Compound; Space group; Theory; Remark; Result; experimental value
GdAs; Fm-3m; r²SCAN; -; "largest atomic magnetic moment 7.03 μ_B; magnetisation μ_0M 0.00 T; Fermi-level spin polarization magnitude 0.0 %; energy of the lowest non-ferromagnetic order relative to the ferromagnetic state -4 meV per magnetic atom"; -
Ta2VSn; #131; r²SCAN; -; "largest atomic magnetic moment 1.46 μ_B; magnetisation μ_0M 0.00 T; Fermi-level spin polarization magnitude 0.0 %; energy of the lowest non-ferromagnetic order relative to the ferromagnetic state -66 meV per magnetic atom"; -
NaNiFeO3; #11; r²SCAN; -; "largest atomic magnetic moment 3.75 μ_B; magnetisation μ_0M 0.00 T; energy of the lowest non-ferromagnetic order relative to the ferromagnetic state -104 meV per magnetic atom"; -
La4MgMn4I; #83; GGA-PBE; -; "largest atomic magnetic moment 3.19 μ_B; magnetisation μ_0M 0.51 T; Fermi-level spin polarization magnitude 44 %; energy of the lowest non-ferromagnetic order relative to the ferromagnetic state 37 meV per magnetic atom"; -
ZnNi2F9; P1; r2SCAN+U; -; "largest atomic magnetic moment 0.93 μ_B; magnetisation μ_0M 0.09 T; energy of the lowest non-ferromagnetic order relative to the ferromagnetic state 3 meV per magnetic atom"; -
Ba2CuF6; #64; GGA-PBEsol; the magnetic order is undecided; "largest atomic magnetic moment 0.70 μ_B; magnetisation μ_0M 0.09 T; energy of the lowest non-ferromagnetic order relative to the ferromagnetic state 0.0 meV per magnetic atom"; -
Sr3Fe2O5Cl2; #139; r2SCAN+U+rVV10; -; "largest atomic magnetic moment 3.75 μ_B; magnetisation μ_0M 0.00 T; energy of the lowest non-ferromagnetic order relative to the ferromagnetic state -304 meV per magnetic atom"; ordered moment 4.4 μB (for Fe, neutron powder diffraction at low temperature)
UOTe; #129; r²SCAN; -; "largest atomic magnetic moment 1.79 μ_B; magnetisation μ_0M 0.38 T; Fermi-level spin polarization magnitude 65 %; energy of the lowest non-ferromagnetic order relative to the ferromagnetic state 6 meV per magnetic atom"; ordered moment 2 μB (PbFCl type, for U)
Ni5In2Si6O20; #2; r2SCAN+U; -; "largest atomic magnetic moment 1.71 μ_B; magnetisation μ_0M 0.00 T; energy of the lowest non-ferromagnetic order relative to the ferromagnetic state -1 meV per magnetic atom"; -
double perovskite Ba2MnWO6; -; r2SCAN+rVV10; -; "largest atomic magnetic moment 4.16 μ_B; magnetisation μ_0M 0.00 T; energy of the lowest non-ferromagnetic order relative to the ferromagnetic state -18 meV per magnetic atom"; ordered moment 4.5 μB (for Mn, give or take 0.1, at 2 K, by neutron diffraction, on a powder)
FeNbI6; P-31m; r2SCAN+U; -; "largest atomic magnetic moment 3.66 μ_B; magnetisation μ_0M 0.18 T; energy of the lowest non-ferromagnetic order relative to the ferromagnetic state 1 meV per magnetic atom"; -
CaMnO3; I4/mcm; r2SCAN+U; -; "largest atomic magnetic moment 2.52 μ_B; magnetisation μ_0M 0.00 T; energy of the lowest non-ferromagnetic order relative to the ferromagnetic state -39 meV per magnetic atom"; CaMnO3 (perovskite, Pnma): ordered moment 2.6 μB (for Mn, neutron diffraction)